{"formula": "NiAs-type PbPt", "case": "+0.5% biaxial strain in the (10-10) plane", "xc": "PET-MAD-S 1.6 (machine-learned potential)", "atomic volume [Å^3/atom]": 22.6, "lab value": "unstrained PbPt (P63/mmc): volume 21.49 Å³/atom (diffraction)"}
{"formula": "ordered In0.25Sc0.75N", "sg": "Pmm2", "xc": "r²SCAN+D3(BJ)-ATM", "atomic volume [Å^3/atom]": 13.6}
{"formula": "Li8SiGeO8", "sg": "Amm2", "xc": "DFT-HSE06", "calculated E_gap [eV]": 6.32}
{"formula": "zincblende Si0.5Sn0.5", "xc": "DFT (LDA)", "calculated E_gap [eV]": 0.38}